FeAg₂CuO₄ in P2/m, strained +6.75% in shear between [010] and [001] by HSE06 (remark: doubtful) → maximum spin magnetic moment on a single atom 2.000 Bohr magnetons
BaZrF6 in Fm-3m, -2.25% biaxial strain in the (110) plane by PBEsol → average volume per atom 23.5 Å^3/atom [experimental value: unstrained BaZrF6 (Cmme): volume = 15.02 Å³/atom (293 K, diffraction)]
HfCr₄Al₃ in P4/mmm by PET-OMat-S (machine-learned potential) → second-order elastic constant C44 91.70 GPa, Hill-averaged Poisson ratio 0.252, longitudinal sound velocity vl (polycrystalline) 5.548 km/s, polycrystalline shear wave velocity 3.195 km/s, Debye temperature from elastic constants 429.6 K
CoPtCu3Al3 in P4mm by r2SCAN → average volume per atom 12.6 Å^3/atom
MgAl₂GeO₆ in P3̄m1, (0001) in-plane biaxial strain of -1.6% by rev-vdW-DF2 → average volume per atom 10.5 Å^3/atom
CsTlTaCl₆ in P3m1, (0001) in-plane biaxial strain of -1.5% by r2SCAN → electronic DOS in a window of about ±0.2 eV centered on the Fermi energy 1.066 states/eV per atom, strain energy Es 2.140 meV/atom, mean in-plane normal stress in the tension-positive convention -0.700 GPa
Na3Nb2S11 in C2/c by DSH → computed minimum vertical band gap 2.787 eV
La₂ZrO₂ in I4/mmm by PBEsol → wavenumber of the lowest-lying optical phonon at the Brillouin zone centre (negative if imaginary) 62.88 1/cm
NdNiAl₂ in Cmcm by BEEF-vdW → magnetization M 0.93 μB/atom
A15 Mo₃Al in Pm3̄n, (111) in-plane biaxial strain of +2.25% by PBEsol (remark: doubtful: the average over energy may be far from the value at the Fermi level itself, and can even change the other way) → electronic DOS in a window of about ±0.2 eV centered on the Fermi energy 0.463 states/eV per atom
Y2Zr6SO in Fm-3m, on the lattice of Sc2Zr6SO by r2SCAN → mean nearest-neighbour distance 2.465 Å, mean bond length between the Y site and its 12 nearest neighbours 3.340 Å
Li2ZnGeS4 in I-42m by SevenNet-l3i5 (machine-learned potential) (remark: without LO-TO splitting) → highest-frequency Γ mode without LO–TO splitting 388 1/cm